First-principles data

Compound & Space group & System & Method & Result & observed \\
\hline
rubidium tin trichloride & Cmcm & - & r2SCAN+rVV10 with independent particles and HSE06's gap & ε$_{∞}$ (IPA) 3.90; Abbe number (ν$_{d}$) 12.8; polarization anisotropy of the absorption onset 0.70 eV; photovoltaic efficiency limit for an absorber thickness of 500 nm 1.8 %; absorption coefficient at 589 nm 0.00 per μm & - \\
SnSbSe2Cl & R3m & - & r2SCAN+rVV10 with independent particles and HSE06's gap & ε$_{∞}$ (IPA) 14.46; polarization anisotropy of the absorption onset 0.00 eV; absorption coefficient at 589 nm 28.24 per μm & - \\
As1 Ru1 Se1 & P2$_{1}$/c & - & r2SCAN+rVV10 with independent particles and HSE06's gap & ε$_{∞}$ (IPA) 16.70; polarization anisotropy of the absorption onset 0.22 eV; absorption coefficient at 589 nm 23.58 per μm & - \\
Se1 Te1 & P1 & - & r2SCAN with independent particles and G0W0's gap & ε$_{∞}$ (IPA) 16.94; polarization anisotropy of the absorption onset 0.25 eV; photovoltaic efficiency limit for an absorber thickness of 500 nm 28.9 % & - \\
GaS & C2/m & gap: HSE06, wavelength: 589, thickness: 500 & r2SCAN+rVV10 with independent particles and HSE06's gap & ε$_{∞}$ (IPA) 5.97 & GaS (P63/mmc): electronic permittivity 7.2 (in the basal plane, at 295 K, by far-infrared transmission, on a single crystal) \\
CsSnBr3 & Cmcm & - & r2SCAN+rVV10 with independent particles and HSE06's gap & ε$_{∞}$ (IPA) 4.65; polarization anisotropy of the absorption onset 0.67 eV; photovoltaic efficiency limit for an absorber thickness of 500 nm 8.9 %; absorption coefficient at 589 nm 0.00 per μm & - \\
KTaMoO6 & Cmm2 & - & r2SCAN with independent particles and G0W0's gap & ε$_{∞}$ (IPA) 4.70; Abbe number (ν$_{d}$) 19.8; polarization anisotropy of the absorption onset 0.33 eV; absorption coefficient at 285 nm 1.74 per μm & - \\
Hg2 Mo2 O7 & P$\bar{1}$ & - & r2SCAN with independent particles and HSE06's gap & ε$_{∞}$ (IPA) 4.67; polarization anisotropy of the absorption onset 0.16 eV; absorption coefficient at 589 nm 0.00 per μm & - \\
Ga3 In1 Se4 & R3m & - & r2SCAN+rVV10 with independent particles and HSE06's gap & ε$_{∞}$ (IPA) 7.33; polarization anisotropy of the absorption onset 1.23 eV; photovoltaic efficiency limit for an absorber thickness of 500 nm 22.9 %; absorption coefficient at 589 nm 1.57 per μm & - \\
F4 S4 Sb2 Si1 & C2 & - & r2SCAN+rVV10 with independent particles and HSE06's gap & ε$_{∞}$ (IPA) 5.51; polarization anisotropy of the absorption onset 0.70 eV; photovoltaic efficiency limit for an absorber thickness of 500 nm 4.2 %; absorption coefficient at 589 nm 0.00 per μm & - \\
α-germanium monosulfide & - & - & r2SCAN+rVV10 with independent particles and HSE06's gap & ε$_{∞}$ (IPA) 10.34; polarization anisotropy of the absorption onset 0.49 eV; photovoltaic efficiency limit for an absorber thickness of 500 nm 14.8 %; absorption coefficient at 589 nm 0.38 per μm & electronic permittivity 14.8 (along c) \\
In2 Se2 Te1 & I4$_{1}$md & gap: own, wavelength: 589, thickness: 500 & PBEsol with independent particles and PBEsol's gap & ε$_{∞}$ (IPA) 7.83 & - \\
cesium dichloroiodide & R$\bar{3}$m & - & an independent-particle absorption spectrum (r2SCAN+rVV10, shifted to HSE06's gap) & ε$_{∞}$ (IPA) 3.74; polarization anisotropy of the absorption onset 0.00 eV; calculated offset of the absorption edge above E$_{g}$ 0.33 eV & - \\
mercury(II) orthoborate & R$\bar{3}$c & - & r2SCAN with independent particles and HSE06's gap & ε$_{∞}$ (IPA) 3.79; Abbe number (ν$_{d}$) 29.0; polarization anisotropy of the absorption onset 0.04 eV; absorption coefficient at 589 nm 0.00 per μm & - \\
3R-Lu$_{2}$CCl$_{2}$ & - & - & r2SCAN+D4 with independent particles and r2SCAN+D4's gap & ε$_{∞}$ (IPA) 7.15; polarization anisotropy of the absorption onset 0.41 eV & - \\
cesium dibromochloride & R3m & - & r2SCAN+rVV10 with independent particles and HSE06's gap & ε$_{∞}$ (IPA) 3.97; polarization anisotropy of the absorption onset 0.00 eV; absorption coefficient at 589 nm 0.00 per μm & - \\